DFT results

Q: What does PBE give for ordered Zr$_{1.5}$Hf$_{1.5}$N$_{4}$ (#44)?
A: The compression modulus is 209 GPa.

Task: estimate the r²SCAN result for wurtzite BP (P63mc).
Answer: compression modulus 171 GPa
Experimentally, BP (F-43m) has a bulk modulus of 172 GPa.

Q: What does PBEsol give for rutile SnO2 (P42/mnm)?
A: The compression modulus is 190 GPa.
As measured, it has a bulk modulus of 212.3 GPa (rutile).

Q: What does MACE-MPA-0 (machine-learned potential) give for Al$_{3}$PNSb (#44) (remark: doubtful: it relaxed to a cell whose proportions differ from the given one's by over 8%)?
A: The compression modulus is 93 GPa.

Q: What does SevenNet-0 (machine-learned potential) give for LuAg$_{2}$FeO$_{4}$ (#12)?
A: The compression modulus is 117 GPa.

Task: estimate the PBEsol result for LiSbTe$_{2}$ (#166).
Answer: compression modulus 38 GPa

Task: estimate the PET-MAD-S 1.6+D3(BJ) (machine-learned potential) result for fluorite-type MgF$_{2}$.
Answer: compression modulus 124 GPa
Measurements on MgF2 (P42/mnm) find a bulk modulus of 101.9 GPa (298 K, ultrasonic pulse superposition).

Task: estimate the PET-OMat-S (machine-learned potential) result for Ta$_{3}$Ru$_{3}$P$_{2}$ (#6) (remark: doubtful: it relaxed to a cell whose proportions differ from the given one's by over 8%).
Answer: compression modulus 205 GPa

Task: estimate the MACE-MPA-0 (machine-learned potential) result for CaTiO$_{2}$S (#123).
Answer: compression modulus 125 GPa

Q: What does PET-OMAD-S (machine-learned potential) give for ordered Hf$_{0.25}$Ti$_{0.75}$Si$_{0.75}$Ge$_{0.25}$ (#6)?
A: The compression modulus is 141 GPa.

Task: estimate the MACE-MPA-0+D3(BJ) (machine-learned potential) result for Hg5Se2Te3 (Cm).
Answer: compression modulus 40 GPa

Task: estimate the GFN1-xTB (tight binding) result for CaF2-type CoSi$_{2}$.
Answer: compression modulus 174 GPa
Experiment gives CoSi2 (Fm-3m) a bulk modulus of 158 GPa (298 K, 660 Å film on Si(100), from fitted C11 and C12, Brillouin scattering).

Task: estimate the PET-OMat-S (machine-learned potential) result for ordered In$_{0.25}$Ga$_{0.25}$Al$_{0.5}$Sb (#115).
Answer: compression modulus 43 GPa

Q: What does optB88-vdW give for TiSiO4 (I-4) (remark: doubtful: it relaxed to a cell whose proportions differ from the given one's by over 8%)?
A: The compression modulus is 13 GPa.

Q: What does PET-OMat-S (machine-learned potential) give for ScTiN$_{2}$ (#164)?
A: The compression modulus is 227 GPa.

Task: estimate the PBE result for Mn (#225).
Answer: compression modulus 282 GPa
When Mn (I-43m) is measured, the bulk modulus is 118 GPa (293 K).

Q: What does PBEsol give for Ba (I4/mmm)?
A: The compression modulus is 9 GPa.
Measurements on Ba (bcc, Im-3m) find a bulk modulus of 10.3 GPa.

Task: estimate the PBE+D3 result for Sb2SSeTe (R3m).
Answer: compression modulus 39 GPa

Task: estimate the PET-MAD-S 1.6 (machine-learned potential) result for Cu$_{2}$HgSiS$_{4}$ (#82).
Answer: compression modulus 74 GPa

Q: What does PBEsol give for wurtzite GaAs (#186)?
A: The compression modulus is 70 GPa.
As measured, GaAs (cubic, F-43m) has a bulk modulus of 75 GPa.

Q: What does SevenNet-0 (machine-learned potential) give for Sc$_{3}$AlO$_{6}$ (#146)?
A: The compression modulus is 181 GPa.

Task: estimate the SevenNet-l3i5 (machine-learned potential) result for MnMg$_{4}$S$_{5}$ (#156).
Answer: compression modulus 57 GPa

Task: estimate the PET-OMat-S (machine-learned potential) result for MgSnBi2 intermetallic (R3m).
Answer: compression modulus 30 GPa

Task: estimate the LDA result for wurtzite BeSe (#186).
Answer: compression modulus 85 GPa
Measurements on BeSe (F-43m) find a bulk modulus of 92.2 GPa.

Task: estimate the r2SCAN+D3(BJ) result for InGaAlSb$_{3}$ (#156).
Answer: compression modulus 51 GPa

Q: What does PBEsol give for Li3Zn (Fm-3m)?
A: The compression modulus is 25 GPa.

Q: What does MACE-MPA-0 (machine-learned potential) give for AlScO$_{3}$ (#12)?
A: The compression modulus is 160 GPa.
When AlScO3 (orthorhombic perovskite, Pnma) is measured, the bulk modulus is 218 GPa (298 K).

Q: What does SevenNet-l3i5 (machine-learned potential) give for Sr$_{2}$SbH (#123)?
A: The compression modulus is 30 GPa.

Q: What does PBE give for MgLiSn (#216)?
A: The compression modulus is 34 GPa.

Q: What does SevenNet-l3i5+D3(BJ) (machine-learned potential) give for Zn$_{3}$ScGaO$_{6}$ (#160)?
A: The compression modulus is 151 GPa.

Q: What does CHGNet 0.3.0 (machine-learned potential) give for HfVO$_{4}$ (#4) (remark: doubtful: it relaxed to a cell whose proportions differ from the given one's by over 8%)?
A: The compression modulus is 160 GPa.

Task: estimate the rigid-ion Morse (force field) result for ordered ZnZr$_{0.5}$Ti$_{0.5}$O$_{3}$ (#146).
Answer: compression modulus 153 GPa